DFT results

HSE06 predicts that NPbTi2 (space group R-3m, rhombohedral) has a DOS near E_F (about ±0.4 eV) of 0.446 states/eV per atom.
HISS gives In2OSc4 (space group I4/mmm, tetragonal) a DOS near E_F (about ±0.4 eV) of 0.330 states/eV per atom.
PBEsol gives Fe substituting for Ni in ZrIr2Ni (space group P4/mmm) (1 in 8) a DOS near E_F (about ±0.4 eV) of 0.784 states/eV per atom, a spin polarization near E_F of -3.00 % and a highest spin moment of any atom of 1.928 μB.
r²SCAN predicts that CoNi4Pt3 (space group P4/mmm, tetragonal) has a DOS near E_F (about ±0.4 eV) of 1.064 states/eV per atom, a spin polarization near E_F of -62.10 % and a highest spin moment of any atom of 2.025 μB.
r2SCAN+SOC predicts that palladium on the platinum site (PdPt) (next to 6 Al and 3 Zr) in AlPtZr (space group P-62c, hexagonal) (1 in 12) has a DOS near E_F (about ±0.4 eV) of 0.414 states/eV per atom.
r2SCAN+SOC predicts that BiLa6Sn (space group P4/mmm, tetragonal) has a DOS near E_F (about ±0.4 eV) of 1.188 states/eV per atom.
SG4 gives Ni5Sc4Zn (space group P4/mmm, tetragonal) a DOS near E_F (about ±0.4 eV) of 0.639 states/eV per atom.
v2-sregTM gives tellurium on the selenium site (TeSe) in NbS7SeSn3 (space group P3m1, trigonal) (1 in 4) a DOS near E_F (about ±0.4 eV) of 0.198 states/eV per atom.
LDA gives gallium on the zinc site (GaZn) (12-fold site) in Mg7YZn5 (space group C2, monoclinic) (1 in 10) a DOS near E_F (about ±0.4 eV) of 0.318 states/eV per atom.
r²SCAN gives Ag2Au2In (space group R3m, rhombohedral) a DOS near E_F (about ±0.4 eV) of 0.306 states/eV per atom.
N12 gives MoTe8TiW2 (space group Pmm2, orthorhombic) a DOS near E_F (about ±0.4 eV) of 0.486 states/eV per atom.
r2SCAN+D3(BJ)-ATM predicts that a neutral Zn interstitial in Sr4Zn3Ge (space group Pmm2) (32-atom cell) has a DOS near E_F (about ±0.4 eV) of 0.650 states/eV per atom.
LAK gives Ta2Co3Ni3Al4 (space group I4/mmm) a DOS near E_F (about ±0.4 eV) of 0.642 states/eV per atom.
r²SCAN predicts that B5CMo4Sc4 (space group P1, triclinic) has a DOS near E_F (about ±0.4 eV) of 0.444 states/eV per atom and a formation energy referenced to the C2/m phases of Sc2Mo2C3 and Sc2Mo2B3 of 11.12 meV per atom.
MS0 predicts that AsNaTe2Zr2 (space group R-3m, rhombohedral) has a DOS near E_F (about ±0.4 eV) of 0.289 states/eV per atom.
r²SCAN predicts that Sc substituting for Nb in Nb2Zn3Ga (space group R-3m) (1 in 8) has a DOS near E_F (about ±0.4 eV) of 0.459 states/eV per atom.
LDA gives Fe3Al2Si (space group P-3m1) a DOS near E_F (about ±0.4 eV) of 0.974 states/eV per atom, a spin polarization near E_F of -10.55 % and a highest spin moment of any atom of 0.152 μB.
r²SCAN predicts that antimony on the selenium site (SbSe) (4-fold site) in Np2Se5 (space group P42/nmc, tetragonal) (5% Sb) has a DOS near E_F (about ±0.4 eV) of 0.688 states/eV per atom, a spin polarization near E_F of 59.39 %, a net spin magnetic moment per cell of 27.6 μB and a highest spin moment of any atom of 3.501 μB.
rev-vdW-DF2 gives a neutral hafnium vacancy (VHf) (next to 6 N) in CHfNNb (space group P3m1, trigonal) (32-atom cell) a DOS near E_F (about ±0.4 eV) of 0.323 states/eV per atom.
r²SCAN gives C38-type AlGeMn a DOS near E_F (about ±0.4 eV) of 0.353 states/eV per atom, a spin polarization near E_F of 32.88 % and a highest spin moment of any atom of 2.638 μB. Experimentally, it has an ordered moment of 1.4 μB (powder, for Mn, neutron diffraction).
PBEsol predicts that a neutral La vacancy (site 4 of 5) in MgLa12In3 (space group P4/mmm) (32-atom cell) has a DOS near E_F (about ±0.4 eV) of 1.287 states/eV per atom.
HISS gives IrMnRhTa (space group I-4m2, tetragonal) a DOS near E_F (about ±0.4 eV) of 0.356 states/eV per atom and a highest spin moment of any atom of 4.315 μB.
LDA gives B2 RuTi (space group Pm-3m, cubic) a DOS near E_F (about ±0.4 eV) of 0.316 states/eV per atom.
optB88-vdW gives a neutral tin vacancy (VSn) in PdSnY (space group P31m, trigonal) (27-atom cell) a DOS near E_F (about ±0.4 eV) of 0.506 states/eV per atom.